Computed values

hexagonal Sc₂CS (P6₃/mmc, no. 194) was studied in vdW-DF-cx, where its electronic DOS in a window of about ±0.2 eV centered on the Fermi energy equals 0.072 states/eV per atom.
Within DFT-HSE06, tetragonal Ag₃Al (I4/mmm, no. 139) is found to have an electronic DOS in a window of about ±0.2 eV centered on the Fermi energy of 0.262 states/eV per atom and a mean carrier speed at the Fermi energy of 13.29 10⁵ m/s.
Within r²SCAN+D3(BJ), rhombohedral Ta₂CTe₂ (R-3m, no. 166) (in the unit cell of Ta₂CSe₂) is found to have an electronic DOS in a window of about ±0.2 eV centered on the Fermi energy of 0.177 states/eV per atom.
rhombohedral PtAgCu₃ (R3m, no. 160) (in the unit cell of NiAgCu₃) was studied in HSE03, where its electronic DOS in a window of about ±0.2 eV centered on the Fermi energy equals 0.270 states/eV per atom.
Within DFT-HSE06, trigonal MnPt₃Ga₂ (P-3m1, no. 164) (remark: not the ground state) is found to have an electronic DOS in a window of about ±0.2 eV centered on the Fermi energy of 0.291 states/eV per atom, an electron spin polarization in an energy window around EF of -1.09 % and a highest spin moment of any atom of 4.433 μB.
orthorhombic IrNi (Pmmn, no. 59) was studied in r²SCAN+rVV10, where its electronic DOS in a window of about ±0.2 eV centered on the Fermi energy equals 1.113 states/eV per atom, its mean carrier speed at the Fermi energy equals 3.046 10⁵ m/s, its unscreened plasma energy averaged over polarisation directions equals 5.577 eV and its directionally averaged resistivity–mean free path product equals 6.843 10⁻¹⁶ Ω m².
Within HSE12s, orthorhombic ordered Ta₀.₅Nb₀.₅W₃ (Cmmm, no. 65) is found to have an electronic DOS in a window of about ±0.2 eV centered on the Fermi energy of 0.269 states/eV per atom.
hexagonal AgCu₂Al (P-6m2, no. 187) was studied in LDA (VWN), where its electronic DOS in a window of about ±0.2 eV centered on the Fermi energy equals 0.220 states/eV per atom and its mean carrier speed at the Fermi energy equals 9.518 10⁵ m/s.
Within SCAN, cubic NbTa₂ (Fd-3m, no. 227) is found to have an electronic DOS in a window of about ±0.2 eV centered on the Fermi energy of 1.153 states/eV per atom.
monoclinic As₂Te₅ (C2/m, no. 12) was studied in r²SCAN+D3(BJ), where its electronic DOS in a window of about ±0.2 eV centered on the Fermi energy equals 0.081 states/eV per atom.
B2 ZrZn was studied in WC, where its electronic DOS in a window of about ±0.2 eV centered on the Fermi energy equals 0.281 states/eV per atom and its directionally averaged resistivity–mean free path product equals 46.85 10⁻¹⁶ Ω m².
WRu3In2 (P4/mmm) was studied in DFT-PBEsol, where its electronic DOS in a window of about ±0.2 eV centered on the Fermi energy equals 0.639 states/eV per atom, its shear modulus (VRH average) equals 74.52 GPa, its VRH Young's modulus equals 200.3 GPa, its stiffness matrix element C11 equals 265.7 GPa, its stiffness matrix element C12 equals 202.9 GPa and its stiffness matrix element C13 equals 178.1 GPa.
Within DFT-r2SCAN, hexagonal Ti₃Fe₂Ga₃ (P-62m, no. 189) is found to have an electronic DOS in a window of about ±0.2 eV centered on the Fermi energy of 0.727 states/eV per atom.
orthorhombic V₆B₃C (Amm2, no. 38) was studied in DFT-PBEsol, where its electronic DOS in a window of about ±0.2 eV centered on the Fermi energy equals 0.317 states/eV per atom, its shear modulus (VRH average) equals 220.4 GPa, its VRH Young's modulus equals 526.5 GPa, its polycrystalline Poisson's ratio ν (Hill average) equals 0.195, its longitudinal wave velocity of the polycrystalline aggregate equals 9.695 km s⁻¹ and its shear sound speed (polycrystalline) equals 5.971 km s⁻¹.
Within TPSS, HfAuCu (P4/nmm) (on the lattice of HfPdCu) is found to have an electronic DOS in a window of about ±0.2 eV centered on the Fermi energy of 0.448 states/eV per atom.
Within DFT-PBEsol, tetragonal Ir₅Al₄Ge (P4/mmm, no. 123) (remark: doubtful) is found to have an electronic DOS in a window of about ±0.2 eV centered on the Fermi energy of 0.338 states/eV per atom.
Within optB86b-vdW, tetragonal NbCoSi₂ (P4/nmm, no. 129) is found to have an electronic DOS in a window of about ±0.2 eV centered on the Fermi energy of 0.517 states/eV per atom.
trigonal MgYAlSn₂ (P3m1, no. 156) was studied in HSE03, where its electronic DOS in a window of about ±0.2 eV centered on the Fermi energy equals 0.154 states/eV per atom, its shear modulus (VRH average) equals 31.48 GPa, its VRH Young's modulus equals 79.60 GPa, its stiffness matrix element C11 equals 101.4 GPa, its stiffness matrix element C12 equals 40.71 GPa and its stiffness matrix element C13 equals 32.11 GPa.
orthorhombic Ta₂Al₃ (Fdd2, no. 43) was studied in DFT (LDA), where its electronic DOS in a window of about ±0.2 eV centered on the Fermi energy equals 0.583 states/eV per atom.
trigonal BaLaZn₂Si₂ (P-3m1, no. 164) was studied in DFT-r2SCAN, where its electronic DOS in a window of about ±0.2 eV centered on the Fermi energy equals 0.530 states/eV per atom, its unscreened plasma energy averaged over polarisation directions equals 2.408 eV, its Drude plasma frequency for light polarized in the basal plane equals 2.836 eV, its free-carrier plasma energy in the c direction equals 1.146 eV, its directionally averaged resistivity–mean free path product equals 27.71 10⁻¹⁶ Ω m² and its in-plane ρ0 × λ (⊥ c) equals 20.86 10⁻¹⁶ Ω m².
Within DFT (LDA), MgCd2SnO4 (R3m) is found to have an electronic DOS in a window of about ±0.2 eV centered on the Fermi energy of 0.114 states/eV per atom.
Within optB88-vdW, tetragonal TiZn (P4/mmm, no. 123) is found to have an electronic DOS in a window of about ±0.2 eV centered on the Fermi energy of 1.121 states/eV per atom, a mean carrier speed at the Fermi energy of 3.060 10⁵ m/s, an unscreened plasma energy averaged over polarisation directions of 4.751 eV, a Drude plasma frequency for light polarized in the basal plane of 5.126 eV, a free-carrier plasma energy in the c direction of 3.894 eV and a directionally averaged resistivity–mean free path product of 8.109 10⁻¹⁶ Ω m².
Within DFT-r2SCAN, L21 Co₂FeAl (uniaxial [001] strain of -1.2%) is found to have an electronic DOS in a window of about ±0.2 eV centered on the Fermi energy of 0.277 states/eV per atom, a mean carrier speed at the Fermi energy of 6.083 10⁵ m/s, an electron spin polarization in an energy window around EF of 34.86 %, a highest spin moment of any atom of 2.942 μB, an energy difference ΔE with respect to the unstrained lattice of 0.930 meV/atom and a tension-positive uniaxial stress of -2.376 GPa. Measurements on CoFe0.5Al0.5 (Pm-3m) find an ordered moment of 2.68 μB (film, 10 nm, for Fe, 300 K, XMCD sum rules).
Within DFT-PBEsol, orthorhombic Ru₂PtCuAl₄ (C222, no. 21) is found to have an electronic DOS in a window of about ±0.2 eV centered on the Fermi energy of 0.603 states/eV per atom, a shear modulus (VRH average) of 73.13 GPa, a VRH Young's modulus of 194.3 GPa, a polycrystalline Poisson's ratio ν (Hill average) of 0.329, a longitudinal wave velocity of the polycrystalline aggregate of 5.738 km s⁻¹ and a shear sound speed (polycrystalline) of 2.899 km s⁻¹.
rhombohedral AuCd (R-3m, no. 166) was studied in DFT-HSE06, where its electronic DOS in a window of about ±0.2 eV centered on the Fermi energy equals 0.262 states/eV per atom.
orthorhombic Pt₅Zn (Cmmm, no. 65) was studied in r²SCAN+SOC, where its electronic DOS in a window of about ±0.2 eV centered on the Fermi energy equals 0.795 states/eV per atom.
L21 TiFe₂Sn (+3.6% shear deformation between [001] and [110]) was studied in WC, where its electronic DOS in a window of about ±0.2 eV centered on the Fermi energy equals 0.258 states/eV per atom and its mean carrier speed at the Fermi energy equals 1.510 10⁵ m/s.
rhombohedral SnBi₃ (R-3m, no. 166) was studied in PBEsol+D3(BJ), where its electronic DOS in a window of about ±0.2 eV centered on the Fermi energy equals 0.533 states/eV per atom.
Within DFT (LDA), tetragonal Ti₂Ag (I4/mmm, no. 139) (uniaxial [001] strain of -0.5%) is found to have an electronic DOS in a window of about ±0.2 eV centered on the Fermi energy of 0.715 states/eV per atom and a mean carrier speed at the Fermi energy of 3.207 10⁵ m/s.
rutile niobium dioxide (P4₂/mnm, no. 136) (in the unit cell of MoO₂) was studied in DFT-r2SCAN, where its electronic DOS in a window of about ±0.2 eV centered on the Fermi energy equals 0.781 states/eV per atom.
PtPd2In (P4/mmm) was studied in rSCAN, where its electronic DOS in a window of about ±0.2 eV centered on the Fermi energy equals 0.731 states/eV per atom and its mean carrier speed at the Fermi energy equals 3.913 10⁵ m/s.
Within TASK, Nb5Fe (P4/mmm) is found to have an electronic DOS in a window of about ±0.2 eV centered on the Fermi energy of 0.931 states/eV per atom, an electron spin polarization in an energy window around EF of 10.88 % and a highest spin moment of any atom of 2.573 μB.